Simulation summary

LiLa4AgO8 (Cmmm) / vdW-DF-cx / mean atomic volume 13.7 A^3/atom
L10 PtPd / GGA-PBE / mean atomic volume 15.4 A^3/atom
AlSn (P$\bar{6}$m2), -1.5% uniaxial strain along [0001] / GGA-PBE / mean atomic volume 25.2 A^3/atom
MgZnAsF (P3m1), at 6 GPa / GGA-PBEsol / mean atomic volume 18.3 A^3/atom
titanium orthosilicate (C2) / GGA-PBEsol / mean atomic volume 14.9 A^3/atom
Co$_{3}$NiSi$_{4}$ (R3) / GFN1-xTB (tight binding) / mean atomic volume 11.7 A^3/atom
La$_{2}$Lu$_{2}$N$_{3}$F$_{3}$ (Pm), -2% biaxial strain in the (001) plane / MACE-MPA-0 (machine-learned potential) / mean atomic volume 15.8 A^3/atom
MgSnBi2 (R3m) / PET-OMat-S (machine-learned potential) / mean atomic volume 33.7 A^3/atom
Hg$_{3}$SeTe$_{2}$ (P3m1), -1.2% uniaxial strain along [0001] / DFT-LDA / mean atomic volume 31.8 A^3/atom
ordered ThNBr$_{0.5}$Cl$_{0.5}$ (P2$_{1}$/m), +1.5% biaxial strain in the (001) plane / r2SCAN meta-GGA / mean atomic volume 21.0 A^3/atom
HgZnAsBr (R3m) / DFT-LDA / mean atomic volume 27.7 A^3/atom
lead metastannate (P4mm), at 4 GPa / GGA-PBEsol / mean atomic volume 13.3 A^3/atom; vs observed: PbSnO3 (Fd-3m) at ambient pressure: volume 15.39 Å³/atom (diffraction)
FePtPdNi (Pmmm) / GGA-PBE / mean atomic volume 13.7 A^3/atom
BaZnO2 (P3121), -0.75% biaxial strain in the (0001) plane / GGA-PBE / mean atomic volume 17.4 A^3/atom; vs observed: unstrained BaZnO2 (P3121): volume 16.84 Å³/atom (diffraction)
Pd3Cu3Sn2 (R3m) / GGA-PBE / mean atomic volume 15.6 A^3/atom
WP (P-6m2) / optB88-vdW / mean atomic volume 14.9 A^3/atom; vs observed: WP (Pnma): volume 14.39 Å³/atom (diffraction)
TiRuIrAl (P4mm), +1.5% uniaxial strain along [001] / r2SCAN meta-GGA / mean atomic volume 14.1 A^3/atom
cesium hexafluorobromate (R$\bar{3}$), -0.75% uniaxial strain along [0001] / PBE+D3(BJ) / mean atomic volume 18.4 A^3/atom; vs observed: unstrained CsBrF6 (R-3): volume 17.48 Å³/atom (diffraction)
CuAl$_{3}$ (P4/mmm) / EAM (force field) / mean atomic volume 15.5 A^3/atom
Mg$_{2}$TiSiO$_{6}$ (R$\bar{3}$), R-3 order with 0% unlike pairs / GGA-PBEsol / mean atomic volume 9.5 A^3/atom
CrTiSiN (R3m), -2% biaxial strain in the (0001) plane / MACE-MPA-0 (machine-learned potential) / mean atomic volume 11.1 A^3/atom
CaZrRh$_{2}$In$_{10}$ (Pmmm), -1.2% uniaxial strain along [001] / optB88-vdW / mean atomic volume 23.1 A^3/atom
Mn$_{3}$Co$_{4}$ (R$\bar{3}$m) / PET-OMat-S (machine-learned potential) / mean atomic volume 10.3 A^3/atom
TaWS$_{3}$Te (P3m1) / optB88-vdW / mean atomic volume 21.0 A^3/atom
LiFeC$_{2}$O$_{6}$ (R32), -1.5% uniaxial strain along [0001] / PET-OMat-S (machine-learned potential) / mean atomic volume 10.0 A^3/atom
BiSb$_{3}$Te$_{6}$ (R3m), +1% biaxial strain in the (0001) plane / SevenNet-0+D3(BJ) (machine-learned potential) / mean atomic volume 32.1 A^3/atom
YAl$_{2}$BN$_{4}$ (Cm), at 6 GPa / r²SCAN+rVV10 / mean atomic volume 9.5 A^3/atom
MgSnO$_{2}$ (P4mm) / PBE+D3(BJ) / mean atomic volume 17.1 A^3/atom
hexagonal InGaO3 (P63/mmc), -1.5% biaxial strain in the (11-20) plane / PET-OMat-S (machine-learned potential) / mean atomic volume 11.8 A^3/atom; vs observed: unstrained InGaO3 (P63/mmc): volume 11.42 Å³/atom (diffraction)
bcc antimony / GGA-PBE / mean atomic volume 27.9 A^3/atom; vs observed: Sb (R-3m): volume 29.96 Å³/atom (4 K, diffraction)
zinc-blende aluminum antimonide, +1.5% biaxial strain in the (110) plane / GGA-PBE / mean atomic volume 30.8 A^3/atom; vs observed: unstrained AlSb (F-43m): volume 28.86 Å³/atom (diffraction)
ZnPbO$_{2}$ (P4mm), -2% uniaxial strain along [100] / rev-vdW-DF2 / mean atomic volume 16.4 A^3/atom